First-principles data

C4H4I2 [P-1] was studied in r2SCAN+D4, where its volume equals 16.7 Å³/atom. In experiments on it, the volume is 16.56 Å³/atom (90 K, diffraction).